Calculated properties

1T-TiSe2, 2D form, layer count 1
functional: LDA
WF: 5.58 eV

TaWMo in Fmm2, no. 42, (100) surface, 7.9-Å-thick slab
functional: PBEsol
WF: 4.17 eV

Ta, (001) film, about 10 Å thick
functional: PBEsol
WF: 3.87 eV

hcp Sc, (0001) surface, 10.2-Å-thick slab
functional: LDA
WF: 3.72 eV
experiment: Sc (P63/mmc): work function = 3.5 eV

C38-type MnAlGe, (100) surface, 7.7-Å-thick slab
functional: PBEsol
WF: 4.63 eV

Ti2GeSi3 in C2, (100) surface, 4.2 Å film
functional: PBE
WF: 4.23 eV

MoGeSi in I4mm, no. 107, (100) surface, 4.9-Å-thick slab
functional: LDA
WF: 5.03 eV

TaNbN in P3m1, (11-20) surface, 4.6 Å film
functional: r2SCAN+SOC
WF: 3.51 eV

LiBeIrCu in F-43m, no. 216, (110) surface, 7.8-Å-thick slab
functional: r2SCAN
WF: 3.57 eV

IrGe, thin (001)-oriented layer, thickness ≈ 9 Å, Pb substituted for the outermost Ge
functional: LDA
WF: 4.53 eV

Nb2RhGa in Pmmm, no. 47, (110) surface, 4.6-Å-thick slab
functional: PW91
WF: 4.63 eV

Co in Fd-3m, (111) surface, 5.6 Å film
functional: r2SCAN+rVV10
WF: 5.03 eV
experiment: Co (P63/mmc): work function = 4.97 eV (photoelectric)